Computed values

We ran r²SCAN+rVV10 on SmSI (R-3m) and found that its bulk over shear modulus is 2.34, its longitudinal sound speed is 2.78 km/s, its transverse sound speed is 1.45 km/s, its mean sound speed is 1.62 km/s, its Debye temperature is 151 K and its minimum lattice thermal conductivity is 0.31 W/(m K).

We ran r²SCAN+rVV10 on B6 Cr1 H16 (#2) and found that its mean spins with what they induce (Cr) is 4 μB.

We ran r2SCAN meta-GGA on B1 Dy1 Ni4 (#191) and found that its electrons per atom (filled shells, Dy 5d) is 2.3, its band centre from the Fermi level (filled shells, Dy 5d) is -3.05 eV, its electrons per atom (filled shells, Ni 3d) is 8.8, its band centre from the Fermi level (filled shells, Ni 3d) is -2.17 eV, its electrons per atom (filled shells, B 2p) is 2.7 and its band centre from the Fermi level (filled shells, B 2p) is -4.55 eV.

We ran r²SCAN+rVV10 on O3 Ta1 Tl1 (#163) and found that its electron mass (in the ab plane) is 0.48 m_e and its electron mass (along c) is 0.62 m_e.

We ran r2SCAN meta-GGA on CaLaAg3 (Cmcm) and found that its plasma frequency is 3.62 eV, its rms Fermi velocity is 4.38 ×10⁵ m/s, its resistivity times mean free path is 18.3 ×10⁻¹⁶ Ω m², its lowest plasma frequency is 3.32 eV, its highest plasma frequency is 4.13 eV and its resistivity times mean free path along best axis is 14.3 ×10⁻¹⁶ Ω m².

We ran r2SCAN meta-GGA on In2 Pd3 Ti1 (#123) and found that its plasma frequency is 4.34 eV, its rms Fermi velocity is 6.38 ×10⁵ m/s, its resistivity times mean free path is 17.3 ×10⁻¹⁶ Ω m², its lowest plasma frequency is 2.35 eV, its highest plasma frequency is 5.04 eV and its resistivity times mean free path along best axis is 12.8 ×10⁻¹⁶ Ω m².

We ran r2SCAN meta-GGA on Al1 Au3 (#12) and found that its formation energy is -0.22 eV/atom.

When Cu1 Mg8 Pt2 (#12) is calculated with r2SCAN meta-GGA, the absorption of a small sphere in water (400 to 700 nm) is 21 μm²/μm³ and the absorption of a small sphere in water (700 to 1350 nm) is 2.8 μm²/μm³.

We ran r²SCAN+rVV10 on P1 Sr1 (#189) and found that its mean electron effective mass is 0.34 m_e.

When Bi3 O7 Si1 (#173) is calculated with r2SCAN meta-GGA, the net spin moment (with spin-orbit coupling) is 0.99 μB per formula unit.

We ran r²SCAN+rVV10 on Al1 I1 Se1 (#29) and found that its hole mass (along c) is 1.7 m_e, its hole mass (along a) is 2.9 m_e and its hole mass (along b) is 4.8 m_e.

We ran r²SCAN+rVV10 on BaPd2Bi2 (I4/mmm) and found that its reflectance (450 nm) is 40 %, its reflectance (550 nm) is 52 %, its reflectance (633 nm) is 51 % and its reflectance (650 nm) is 52 %.

When Cu1 Dy1 Si1 (#194) is calculated with r2SCAN meta-GGA, the volume is 18.4 Å³/atom. Experiment gives Cu1 Dy1 Si1 (P63/mmc) a volume of 18.40 Å³/atom (diffraction).

When Ac3 At1 O4 (#123) is calculated with r2SCAN meta-GGA, the volume is 23.7 Å³/atom.

We ran r²SCAN+U+rVV10 on Cl3 Fe1 Na1 (#11) and found that its formation energy is -1.54 eV/atom.

When C3H4CuN3S (#14) is calculated with r²SCAN+rVV10, the shear modulus is 12.4 GPa, the Young's modulus is 32.1 GPa, the Poisson ratio is 0.30, the density is 2.51 g/cm³, the hydrostatic bulk modulus is 23.6 GPa and the universal anisotropy index is 2.3.